With r2SCAN+rVV10, we obtain for CuCoTe4 (P21/c) (remark: the magnetic order is undecided) a total magnetic moment per atom of 0.03 μB/atom. Calculations on hexagonal KTlHgF6 (P-6) with r²SCAN yield a formation energy per atom of -2.12 eV per atom. With HSE06, we obtain for orthorhombic ordered CoSBr0.5Cl0.5 (Pmm2) a calculated minimum direct energy gap of 1.28 eV. With r²SCAN, we obtain for CsClF2 (Ibam) a total magnetic moment per atom of 0.00 μB/atom. With r²SCAN, we obtain for RuBe (Pm-3m) a density ρ of 8.60 g/cm^3, an energy of cohesion of 5.20 eV per atom and an electronic density of states at the Fermi level N(EF) of 0.893 per eV per atom. With r²SCAN, we obtain for ScPt2 (Fd-3m) a formation energy per atom of -1.01 eV per atom. With r²SCAN, we obtain for tetragonal Sc2MgGe2 (P4/mbm) a calculated bandgap of 0.00 eV. Calculations on hexagonal ThNiCu (P63/mmc) with r²SCAN yield a formation energy per atom of -0.29 eV per atom. Calculations on monoclinic BiMnO3 (bismuth manganite) (Cc) with r2SCAN+U yield a density ρ of 8.32 g/cm^3, an E_hull (compound itself excluded from the hull) of 28 meV per atom and an electronic density of states at the Fermi level N(EF) of 0.06 per eV per atom. In experiments on BiMnO3 (perovskite), the density is 8.43 g/cm³ (from unit-cell volume). Calculations on RbCuZrS3 (Cmcm) with r²SCAN yield an energy required to release solid S of 1.80 eV per atom and a mass of sulfur liberated in step 1 relative to initial sample mass of 6.4 %. With HSE06, we obtain for cubic CsInBr3 (Fm-3m) a calculated bandgap of 1.32 eV. Calculations on monoclinic Zn2WPN5 (Cc) with r²SCAN yield a formation energy per atom of -0.43 eV per atom. With HSEsol, we obtain for orthorhombic Cs3Si3P5 (Pmm2) a formation energy per atom of -0.37 eV per atom. With r2SCAN+rVV10, we obtain for trigonal Ti3S2Br6 (P-3m1) (no spin) a cell volume per atom of 24.2 Å^3/atom. Calculations on Cs3GdI6 (R-3c) with GGA-PBE yield a cell volume per atom of 57.1 Å^3/atom. With PBEsol+DMFT at 600 K with a fixed double counting, we obtain for tetragonal ScVAs (I4/mmm) (double counting: fixed, kelvin: 600) a share of the density of states projected onto magnetic ions at the poorer gap edge in dynamical mean-field theory (0 if there is no gap or a wide band sets it) of 0.0 %. Calculations on triclinic NaCaBe2F7 (P-1) with r2SCAN0 yield a calculated minimum direct energy gap of 11.00 eV, a density ρ of 2.85 g/cm^3 and an E_hull (compound itself excluded from the hull) of 8 meV per atom. With r2SCAN+rVV10, we obtain for rhombohedral ordered MnSe0.4S0.6 (R-3m) a total magnetic moment per atom of 0.00 μB/atom. With r²SCAN, we obtain for tetragonal NiZn a shear modulus of 70 GPa and an elastic modulus of 186 GPa. Calculations on LiCaSi2 (Pnma) with GGA-PBE yield a cell volume per atom of 20.1 Å^3/atom. In the lab, it shows a volume of 20.26 Å³/atom (diffraction). Calculations on rhombohedral CaMg(CO3)2 (calcium magnesium carbonate) (R32) with HSE06 yield a total magnetic moment per atom of 0.00 μB/atom. Calculations on the (211) surface of antiperovskite Ca3SnO (Pm-3m) with GGA-PBE yield a specific surface energy of 0.87 J m-2. With r²SCAN, we obtain for hexagonal CeCuP (P63/mmc) a cell volume per atom of 19.2 Å^3/atom. Calculations on Bi2GaTe3Cl3 (R-3) (no spin) with r2SCAN+rVV10 yield a calculated minimum direct energy gap of 1.81 eV.